{"compound": "Cd3HgMgS5", "space_group": "R3m", "method": "PET-OMat-S (machine-learned potential)", "remark": "without LO-TO splitting", "highest phonon wavenumber at q = 0 (without LO–TO splitting) [cm-1]": 350}
{"compound": "AlAsInP", "space_group": "P3m1", "method": "DFT (PBEsol)", "remark": "without LO-TO splitting", "highest phonon wavenumber at q = 0 (without LO–TO splitting) [cm-1]": 381}
{"compound": "Br6Cs2Se", "space_group": "Fm-3m", "method": "SevenNet-0 (machine-learned potential)", "E_form [eV per atom]": -1.09}
{"compound": "Se2W", "system": "2D slab", "method": "GFN1-xTB (tight binding)", "theoretical E_g [eV]": 2.04}
{"compound": "Co3Nb2O8", "space_group": "C2/c", "method": "r2SCAN meta-GGA", "highest spin magnetic moment among all atomic sites [Bohr magnetons]": 2.610}
{"compound": "rutile-type Br2Ca", "space_group": "P42/mnm", "system": "-1% uniaxial strain along [110]", "method": "DFT (PBE)", "hole eff. mass (directional harmonic avg.) [m_0]": 1.745, "E_strain [meV/atom]": 0.530, "uniaxial tensile stress (negative in compression) [GPa]": -0.433}
{"compound": "Hg5S2Se2Te", "space_group": "I-4m2", "system": "Imm2 order with 57% unlike pairs", "method": "Stillinger-Weber (force field)", "ΔE relative to the Imm2 ordered structure (29% unlike pairs) [meV/atom]": 0.350}
{"compound": "Se", "space_group": "C2/m", "method": "r²SCAN+D3(BJ)", "average volume per atom [Å³ per atom]": 22.4, "measured": "Se (P21/c): volume = 30.13 Å³/atom (diffraction)"}
{"compound": "KYHf2Se6", "space_group": "Amm2", "method": "DFT (PBE)", "remark": "doubtful: it includes the strain energy of another functional's geometry", "E_form [eV per atom]": -1.26}
{"compound": "AlN2Y", "space_group": "P4/mmm", "system": "on the lattice of ScAlN2", "method": "PW91", "lowest zone-centre optic mode frequency (negative when imaginary) [cm-1]": -355.2}
{"compound": "alpha-NaAlO2", "space_group": "R-3m", "system": "+1.2% biaxial strain in the (0001) plane", "method": "PBE+D3", "theoretical E_g [eV]": 4.76}
{"compound": "CdSiN2", "space_group": "P-6m2", "system": "on the lattice of HgSiN2", "method": "PBE+D3(BJ)", "theoretical E_g [eV]": 0.00}
{"compound": "1T-HfSe2", "space_group": "P-3m1", "system": "-0.5% biaxial strain in the (0001) plane", "method": "HSE06 hybrid DFT", "theoretical E_g [eV]": 0.86, "measured": "unstrained HfSe2 (P-3m1): band gap = 1.1 eV"}
{"compound": "BaO6SrTi2", "space_group": "P4/mmm", "method": "DFT (PBE)", "average volume per atom [Å³ per atom]": 12.6}
{"compound": "In2TeS", "space_group": "Fmmm", "method": "DFT (PBEsol)", "maximum distance from Te to its first-shell neighbors [Å]": 2.806}
{"compound": "B3 AlSb", "system": "+0.8% biaxial strain in the (001) plane", "method": "PBE0@PBE", "theoretical E_g [eV]": 2.25, "measured": "unstrained AlSb (zincblende, F-43m): band gap = 1.6 eV (0 K)"}
{"compound": "Ga3InN6Sb2", "space_group": "P3m1", "method": "DFT (PBE)", "remark": "doubtful: it includes the strain energy of another functional's geometry", "E_form [eV per atom]": 0.18}
{"compound": "AgO6ScZr2", "space_group": "I-42m", "system": "on the lattice of ScAgTi2O6", "method": "DFT (PBEsol)", "remark": "doubtful", "hole eff. mass (directional harmonic avg.) [m_0]": 1.691}
{"compound": "F2GeI2Sn", "space_group": "R-3m", "method": "rev-vdW-DF2", "average volume per atom [Å³ per atom]": 25.1}
{"compound": "β-BFe", "space_group": "Pnma", "system": "no spin", "method": "DFT (PBE)", "average volume per atom [Å³ per atom]": 7.8, "measured": "BFe (Pnma): volume = 8.23 Å³/atom (300 K, diffraction)"}
{"compound": "hexagonal La2O3", "space_group": "P-3m1", "system": "+1.5% biaxial strain in the (0001) plane", "method": "r2SCAN meta-GGA", "theoretical minimum direct band gap [eV]": 4.384, "measured": "La2O3 (C-form, Ia-3): optical gap = 5.6 eV (film, onset of strong absorption, UV absorption edge)"}
{"compound": "Hf3VAlSi3", "space_group": "Pm", "system": "+3.6% uniaxial strain along [010]", "method": "DFT (PBEsol)", "theoretical E_g [eV]": 0.00}
{"compound": "MnP-type AsFe", "system": "-2.4% biaxial strain in the (010) plane", "method": "r2SCAN meta-GGA", "remark": "doubtful", "density of electronic states g(E) within roughly 0.2 eV on either side of the Fermi level [states/eV per atom]": 0.138}
{"compound": "Br2I2MgZn", "space_group": "Pmm2", "method": "DFT-LDA", "conduction-band effective mass [m_0]": 0.26}
{"compound": "SnSi4C5", "space_group": "R3m", "system": "+4.5% biaxial strain in the (0001) plane, other dimensions held", "method": "DFT (PBE)", "⟨d_NN⟩ [Å]": 1.935, "minimum first-shell coordination distance d_min of C [Å]": 1.871, "maximum distance from C to its first-shell neighbors [Å]": 2.115}
{"compound": "GePt", "space_group": "F-43m", "method": "DFT-LDA", "density of electronic states g(E) within roughly 0.2 eV on either side of the Fermi level [states/eV per atom]": 0.440, "Fermi velocity averaged over the Fermi surface [10⁵ m/s]": 9.099}
{"compound": "Mg3MnO4", "space_group": "Pm-3m", "system": "+2% biaxial strain in the (001) plane", "method": "rigid-ion Morse (force field)", "average volume per atom [Å³ per atom]": 10.1}
{"compound": "ReSSe", "space_group": "P63mc", "system": "at 3 GPa", "method": "PBE+D3(BJ)", "change in cell volume [%]": -4.665}
{"compound": "zinc-blende AlAs", "space_group": "F-43m", "system": "-0.5% biaxial strain in the (001) plane", "method": "GLLB-SC", "hole eff. mass (directional harmonic avg.) [m_0]": 0.279}
{"compound": "CoIrSi4", "space_group": "P4/mmm", "method": "SevenNet-l3i5 (machine-learned potential)", "remark": "doubtful: it relaxed to a cell whose proportions differ from the given one's by over 8%", "elastic constant C44 [GPa]": 57.12}
{"compound": "HfPtSe4", "space_group": "P2/m", "system": "+1% uniaxial strain along [001]", "method": "MACE-MPA-0+D3(BJ) (machine-learned potential)", "E_strain [meV/atom]": 0.376, "uniaxial tensile stress (negative in compression) [GPa]": 0.534}
{"compound": "Mo2ReS6", "space_group": "P3m1", "system": "-1.5% biaxial strain in the (0001) plane", "method": "PBE+D3(BJ)", "density of electronic states g(E) within roughly 0.2 eV on either side of the Fermi level [states/eV per atom]": 0.376, "highest spin magnetic moment among all atomic sites [Bohr magnetons]": 0.001, "E_strain [meV/atom]": 3.826, "mean in-plane stress σ_∥ (positive = tensile) [GPa]": -2.360}